First-principles data

[DFT (LDA)] GeZrO3 [No. 38]: crystal density = 5.160 g cm⁻³, avg. NN distance r_NN = 1.935 Å, unit-cell parameter a = 3.948 Å, unit-cell parameter b = 5.756 Å, cell parameter along the c axis = 5.999 Å, average Ge-site bond length (first coordination sphere) = 1.875 Å
[Stillinger-Weber (force field)] Zn4SeTe3 [No. 6]: bulk elastic modulus = 65 GPa
[PET-MAD-S 1.6 (machine-learned potential)] Mg5HgSTe2Se3 [No. 8], +2.4% biaxial strain in the (100) plane: V/N = 29.1 Å^3/atom
[HSE06@PBE] CdSbS2Br [No. 12], -1.5% uniaxial strain along [100]: calculated band gap = 2.27 eV
[DFT (LDA)] MgBrI [No. 156], -0.8% uniaxial strain along [11-20]: V/N = 28.4 Å^3/atom
[PET-OMat-S (machine-learned potential)] HfC [No. 186] (remark: without LO-TO splitting): ω_max(Γ) = 633 1/cm
[DFT-PBE] Na2ReCl6 [No. 225]: calculated band gap = 0.84 eV
[DFT-PBEsol] PtFeNiAl [No. 216] (remark: doubtful: it includes the strain energy of another functional's geometry): ΔE_f = -0.40 eV per atom
[DFT-HSE06] hexagonal WSi2, -2.4% biaxial strain in the (0001) plane: calculated band gap = 0.66 eV [observed: WSi2 (hexagonal, P6222): band gap = 0.4 eV (film, thermal gap from intrinsic region above 800 K, metastable phase, sheet resistivity vs temperature)]
[DFT-PBE] Be6Ni7Ge2 [No. 227]: largest single-site spin moment (m_max) = 0.000 Bohr magnetons
[PBE+D3(BJ)] BaCd2P2 [No. 164], at 6 GPa: m_h* (harmonic average over directions) = 0.190 mₑ
[DFT-PBEsol] InAl3N4 [No. 156], on the lattice of InGa3N4 (remark: without LO-TO splitting): ω_max(Γ) = 752 1/cm
[DFT-PBEsol] BaSrTa2O6 [No. 123]: bulk elastic modulus = 197 GPa
[DFT-PBEsol] InLiO [P4/mmm]: mean density of states in a window of roughly ±0.4 eV centred on E_F = 0.157 states/eV per atom
[revTPSS] TiNbVN3 [No. 12] (remark: doubtful: it includes the strain energy of another functional's geometry): ΔE_f = -1.24 eV per atom
[PET-OMat-S+D3(BJ) (machine-learned potential)] PbZnTe2 [No. 187]: V/N = 35.7 Å^3/atom
[DFT-PBE] Sn5C3Ge2 [No. 160] (remark: doubtful): mean density of states in a window of roughly ±0.2 eV centred on E_F = 0.336 states/eV per atom
[SevenNet-0 (machine-learned potential)] Ta2NbC3 [Immm]: V/N = 11.3 Å^3/atom
[PBEsol+D3(BJ)] GaAl3As3Sb [Pmm2] (remark: doubtful: it includes the strain energy of another functional's geometry): ΔE_f = -0.23 eV per atom
[DFT (LDA)] MgSe [P63mc]: ΔE_f = -1.24 eV per atom [observed: MgSe (rocksalt, Fm-3m): formation enthalpy = -272.3 kJ/mol, or -1.411 eV/atom (298 K)]
[DFT-r2SCAN] MgCo6Si4Ge2 [No. 156], +2% biaxial strain in the (0001) plane: V/N = 12.4 Å^3/atom
[DFT-PBE] cubic Lu2Ge2O7: V/N = 11.0 Å^3/atom [observed: Lu2Ge2O7 (P41212): volume = 12.43 Å³/atom (diffraction)]
[EAM (force field)] FePt2Pd [Pmmm]: lowest optical phonon frequency at Γ (imaginary shown as negative) = 71.80 1/cm
[DFT-PBEsol] Fe3GaB [No. 221]: ΔE_f = -0.08 eV per atom
[PBE+U] CuVTeSe [No. 25]: mean density of states in a window of roughly ±0.2 eV centred on E_F = 0.135 states/eV per atom, spin polarization near E_F = 97.35 %, largest single-site spin moment (m_max) = 2.080 Bohr magnetons
[DFT-PBE] CrMoRu6 [Pmm2]: V/N = 13.8 Å^3/atom
[SCAN] Fe3Si [Pm-3n]: calculated band gap = 0.00 eV [observed: Fe3Si (Fm-3m): band gap = 0 eV (metallic, no gap)]
[PET-OMat-S (machine-learned potential)] ScRu2 [P63/mmc], +1.5% biaxial strain in the (10-10) plane: V/N = 16.6 Å^3/atom
[rev-vdW-DF2] GeF2 [Pnma], +1.5% uniaxial strain along [010]: calculated band gap = 4.13 eV
[EAM (force field)] CoAl4 [No. 166] (remark: doubtful: it relaxed to a cell whose proportions differ from the given one's by over 8%): lowest optical phonon frequency at Γ (imaginary shown as negative) = 78.34 1/cm
[DFT-PBE] Ca3ZnO4 [P-6m2]: m_h* (harmonic average over directions) = 2.077 mₑ, VRH shear modulus G = 29.99 GPa, Young's modulus E in the Hill approximation = 80.90 GPa, c11 = 110.0 GPa, c12 = 88.76 GPa
[DFT-PBE] W3MoO12 [P4]: conduction-band effective mass = 0.24 mₑ